Simulation summary

- Ag2Al3La [P6/mmm], neutral Al interstitial (Al_i), simulation box of 36 atoms: BLYP DOS near EF (about ±0.4 eV) 0.372 states/eV per atom
- CdMgO7Zn5 [R3m], neutral Cd on the Zn site (Cd_Zn) (site 3 of 5), 42-atom supercell, elemental reference states: HSE06 formation enthalpy 1.21 eV
- LaMg6Y [P4/mmm]: SevenNet-0 (machine-learned potential) mean atomic volume 25.5 A^3/atom
- Sc3Cu3SiGe2 [P31m], Au substituting for Cu, 1 in 9: LDA (remark: doubtful: it includes the strain energy of another functional's geometry) substitution energy E_sub -0.30 eV
- Ag3NbSe2Te2 [Cmm2], neutral Ag-on-Nb antisite, 32-atom cell, from the pure elements: r²SCAN formation enthalpy 4.77 eV
- Sr3Al2As4 [C2/c], Cd substituting for Al, 1 in 8: LDA (remark: doubtful: it includes the strain energy of another functional's geometry) substitution energy E_sub 1.38 eV
- 3R-WS2 [R3m], sheet, 3 layers: LDA (remark: doubtful) ionization potential 5.48 eV; vs experiment: WS2 (R3m): ionisation energy = 5.74 eV (film, 1 layer)
- ordered Ge0.5SiSn0.5C [P6_3mc]: PBEsol (remark: doubtful) DOS near EF (about ±0.4 eV) 0.151 states/eV per atom
- Fe3Ti2Zr(110) surface [P4/mmm], 6.3 Å thick film: BEEF-vdW (remark: doubtful: it includes the strain energy of another functional's geometry) surface energy per unit area 2.29 J/m^2
- ordered Hg0.5Zn0.5S0.5Se0.5(010) surface [Pm], 18.1 Å thick film: HSE06 surface energy per unit area 0.19 J/m^2
- Br2ClGeIRb2 [Immm]: rSCAN directionally averaged hole effective mass (harmonic mean) 0.125 m₀
- BaCaGeS4 [P2_1/m], substitutional Cl impurity at the S site (Cl_S) (site 1 of 3), 1-in-16 replacement: PBEsol net magnetic moment of the simulation cell (spin only) 1 μ_B, largest local spin magnetic moment μ_spin 0.197 μ_B
- Sr2MnGaO5 [Ima2], neutral Cu interstitial, 36-atom cell, from the pure elements: PBEsol formation enthalpy 2.46 eV
- Zn2SeMoO7 [P21], As substituting for O (site 6 of 7), 1 in 28: r2SCAN+D3(BJ) calculated largest Eg near the Fermi energy 1.219 eV, calculated electronic gap between occupied and empty levels 1.219 eV
- Y3NbO7 [C2221], neutral Nb vacancy, 44-atom cell, from the pure elements: r2SCAN+D3(BJ)-ATM (remark: doubtful: it includes the strain energy of another functional's geometry) formation enthalpy 16.79 eV
- Ir2Rh, thin film exposing the (001) face, thickness ≈ 11 Å, Au substituted for the outermost Rh: HSEsol DOS near EF (about ±0.2 eV) 0.883 states/eV per atom
- alpha-Cu3O8V2 [P-1]: GAM (remark: doubtful: the moment doesn't fit the electron count, so bands are partly filled on this k-mesh) largest local spin magnetic moment μ_spin 0.502 μ_B
- Cd3Se2Te [Cc], (010) surface, 3.8 Å film: HISS calculated band gap 2.86 eV
- C33O2Si35 [P3], distant dopant pair: HSE06 calculated largest Eg near the Fermi energy 2.282 eV
- PtPd [P-6m2], (11-20) surface, 9.5 Å film: HLE17 work function φ 5.86 eV
- Pd2SbTi [P4/mmm], substitutional As impurity at the Sb site (As_Sb), 1-in-8 replacement: r2SCAN+SOC DOS near EF (about ±0.4 eV) 0.671 states/eV per atom
- AgPdS4 [P2/c], neutral vacant Pd site (Va_Pd), simulation box of 24 atoms: TASK (remark: doubtful: the cell's symmetry or starting geometry may have kept it from a lower structure) DOS near EF (about ±0.4 eV) 0.480 states/eV per atom
- Sr2Rh5Sb4 [Fmmm], Bi substituting for Sb, 1 in 12: LDA (remark: doubtful: it includes the strain energy of another functional's geometry) substitution energy E_sub 0.84 eV
- NiRu6Ta5(001) surface [Immm], 6.4 Å thick film: HSE06 work function φ 4.85 eV